Calculations on Nb$_{5}$V$_{2}$ in I4/mmm ((001)-plane biaxial strain: -1.2%) with r2SCAN yield a calculated electronic band gap of 0.00 eV. Calculations on trifluoroiodomethane (CIF$_{3}$) in Cmc2$_{1}$ ((010)-plane biaxial strain: +1.5%, cell clamped out of plane) with HSEsol yield a calculated electronic band gap of 4.74 eV. With HSE06+D3(BJ), we obtain for copper gallium telluride (CuGaTe$_{2}$) in Pm ((001)-plane biaxial strain: +0.8%) a calculated electronic band gap of 0.50 eV. Measurements on unstrained CuGaTe2 (phase not stated) find a band gap of 1.23 eV (298 K, direct). With HSE06, we obtain for Cs$_{4}$MgCdSn$_{2}$ in C2/m (ordering with C2/m symmetry, 33% of pairs unlike) a calculated electronic band gap of 0.71 eV. With HSE06+D3, we obtain for C$_{4}$H$_{9}$PO$_{4}$Se in Pc a calculated electronic band gap of 4.99 eV. With PBEsol, we obtain for AgCuAl$_{2}$S$_{4}$ in I-42m ((001)-plane biaxial strain: +1%) a calculated electronic band gap of 1.23 eV. With HSE06, we obtain for CdHg$_{2}$ZnS$_{4}$ in C2 a calculated electronic band gap of 1.44 eV. With HSE06, we obtain for trichromium silicide (Cr$_{3}$Si) in Pm-3n ((001)-plane biaxial strain: +3%) a calculated electronic band gap of 0.00 eV. In experiments on unstrained Cr3Si (A15, Pm-3n), the band gap is 0 eV (metallic, no gap). Calculations on MgV$_{2}$B$_{6}$ in P6/mmm with HSE03 yield a calculated electronic band gap of 0.00 eV. Calculations on Lu$_{6}$TeO$_{12}$ in R-3 with HSE06 yield a calculated electronic band gap of 4.62 eV. With PBEsol+SOC, we obtain for TaRhCoPt in Pmmm (+0.5% strain applied along the [001] axis) a calculated electronic band gap of 0.00 eV. With LDA, we obtain for pyrite-type platinum pernitride ((111)-plane biaxial strain: -1%) a calculated electronic band gap of 1.73 eV. With HSE06, we obtain for SrIr$_{3}$In$_{2}$ in P6/mmm a calculated electronic band gap of 0.00 eV. With HSE06, we obtain for Al$_{4}$PAsSb$_{2}$ in Cm (-1.5% strain applied along the [001] axis) a calculated electronic band gap of 1.49 eV. Calculations on CdHgZn$_{3}$Se$_{5}$ in Imm2 ((001)-plane biaxial strain: +1%) with PBEsol yield a calculated electronic band gap of 0.42 eV. Calculations on Y$_{2}$TaP$_{3}$O in Immm with HSE06 yield a calculated electronic band gap of 0.00 eV. With HSE06+D3(BJ), we obtain for C$_{3}$H$_{7}$NO$_{2}$Te in P2$_{1}$2$_{1}$2$_{1}$ a calculated electronic band gap of 4.49 eV. With HSE06, we obtain for HfZrTi$_{2}$Nb$_{4}$Ge$_{4}$ in Amm2 a calculated electronic band gap of 0.00 eV. Calculations on Mg$_{2}$PtPd$_{3}$ in Cmmm ((001)-plane biaxial strain: +2.25%, cell clamped out of plane) with r2SCAN yield a calculated electronic band gap of 0.00 eV. With mBEEF, we obtain for TiSe$_{5}$ in Cmcm ((010)-plane biaxial strain: +2.4%) a calculated electronic band gap of 0.00 eV. Calculations on MnPdNiGa in I-4m2 ((001)-plane biaxial strain: +2%) with LDA yield a calculated electronic band gap of 0.00 eV. With HSE06, we obtain for Fe$_{3}$Cu$_{4}$ in R3 ((10-10)-plane biaxial strain: +1.5%) a calculated electronic band gap of 0.00 eV. With HSE06, we obtain for Ag$_{2}$Bi$_{2}$ZrO$_{4}$Se$_{2}$ in I4/mmm ((001)-plane biaxial strain: -1.5%) a calculated electronic band gap of 1.45 eV. With HSE06, we obtain for MgCdS2 in Pmc21 a calculated electronic band gap of 3.27 eV. Calculations on Zr2W2N3 in C2/m (+1.6% uniaxial strain along [100], other dimensions held) with PBEsol yield a calculated electronic band gap of 0.00 eV. Calculations on Cu$_{2}$ZnSiTe$_{4}$ in Aem2 with HSE06 yield a calculated electronic band gap of 0.00 eV. When Cu2ZnSiTe4 (stannite, I-42m) is measured, the band gap is 1.47 eV (300 K, direct). Calculations on FeCo$_{2}$Pt$_{4}$Ni in P2/m with PBEsol+DMFT yield a calculated electronic band gap of 0.00 eV. Calculations on Sr$_{2}$PdCoSi$_{2}$ in P-4m2 with r2SCAN yield a calculated electronic band gap of 0.00 eV. With HSEsol, we obtain for TiMo$_{2}$Al$_{2}$ in P4/mbm a calculated electronic band gap of 0.00 eV. With LDA, we obtain for Rh$_{5}$Sn$_{3}$ in Cmmm ((001)-plane biaxial strain: -3.6%) a calculated electronic band gap of 0.00 eV. With HSE12, we obtain for C54 RuAl$_{2}$ a calculated electronic band gap of 0.81 eV. Experimentally, RuAl2 (Fddd) has a band gap of 0.3 eV (polycrystal, 95% dense, Arrhenius fit of resistivity above 500 K). Calculations on CsRbPtH$_{4}$ in I-4m2 (uniaxial ε_[100] = +2%, ε$_{⊥}$ = 0) with r2SCAN0 yield a calculated electronic band gap of 4.42 eV.